At the N12-SX level, Ag2ZnSnS4 (silver zinc tin sulfide) (space group I-42m) shows a calculated E_gap of 1.4 eV.
According to M05-2X, Ag2SrBaP2 (space group P-3m1) (-2.4% (0001) biaxial strain) has a calculated E_gap of 2.4 eV.
According to revTPSS, SnHfO4 (space group I-4m2) has a calculated E_gap of 3.3 eV.
At the HSE12 level, Pt2CoAl (space group P4/mmm) shows a calculated E_gap of 0.0 eV.
According to AM05, Mo2N (dimolybdenum nitride) (space group R-3m) has a calculated E_gap of 0.0 eV. In experiments on Mo2N (phase not stated), the band gap is 0 eV (a metal, no gap).
According to GGA-PBEsol, CoAu2CuSn2 (space group Immm) (+0.75% uniaxial strain along [100]) (remark: not the ground state) has a calculated E_gap of 0.0 eV.
According to MN15-L, Sn2Cd2SSe3 (space group Pmm2) (lattice parameters set to Pb2Sn2SSe3 values) has a calculated E_gap of 0.4 eV.
At the optB88-vdW level, Ga3BiSe4Te2 (space group Cm) (on the lattice of BiSb3Se4Te2) (remark: doubtful: the gap is so narrow that the bands may be crossed or inverted) shows a calculated E_gap of 0.1 eV.
At the DFT-LDA level, Ca3Ga2O6 (space group I4/mmm) (at 6 GPa) shows a calculated E_gap of 1.8 eV.
At the r²SCAN+D3(BJ)-ATM level, CaTi2O4-type magnesium aluminum oxide (uniaxial strain ε = +1% along [001]) shows a calculated E_gap of 6.2 eV.
At the sX-LDA level, ZrMoSe3Te (space group P3m1) (at 4 GPa) shows a calculated E_gap of 0.0 eV.
According to HSE, PdAl (space group P213) (+2.25% shear strain between [110] and [001]) has a calculated E_gap of 0.0 eV.
At the HISS level, InGa4P4Sb (space group R3m) (on the lattice of InGa4As4Sb) shows a calculated E_gap of 0.0 eV.
At the HSE12 level, PdO2 (space group Pa-3) shows a calculated E_gap of 0.0 eV.
According to HSE, ZnCs2Cl2Br2 (space group I4/mmm) (lattice parameters set to Cs2CdCl2Br2 values) has a calculated E_gap of 4.2 eV.
At the HSE level, γ-germanium(IV) nitride (space group Fd-3m) (uniaxial strain ε = -2% along [001]) shows a calculated E_gap of 3.3 eV.
At the TASK level, Ba3Sn2PbO9 (space group P-3m1) shows a calculated E_gap of 1.0 eV.
According to HSEsol, BiFeO3 (space group Pm) (remark: not the ground state) has a calculated E_gap of 2.6 eV.
According to HSE, AlN (aluminum nitride) has a calculated E_gap of 5.6 eV. In experiments on AlN (P63mc), the band gap is 6.19 eV (7 K).
At the DFT-LDA level, hexagonal perovskite barium nickelate (uniaxial strain ε = -1% along [0001]) shows a calculated E_gap of 1.1 eV.
At the HSE level, Cu2AgAsTe4 (space group I-42m) (-1.6% (001) biaxial strain) (remark: doubtful) shows a calculated E_gap of 0.2 eV.
At the HSE level, Ga3AlP4 (space group P-4m2) shows a calculated E_gap of 2.3 eV.
At the WC level, 6H-silicon carbide (space group P63mc) (+1% (10-10) biaxial strain) shows a calculated E_gap of 1.8 eV. When unstrained SiC (6H, P63mc) is measured, the band gap is 2.9 eV (298 K).
At the N12-SX level, Ge3Si2C (space group I-4m2) (remark: doubtful) shows a calculated E_gap of 0.3 eV.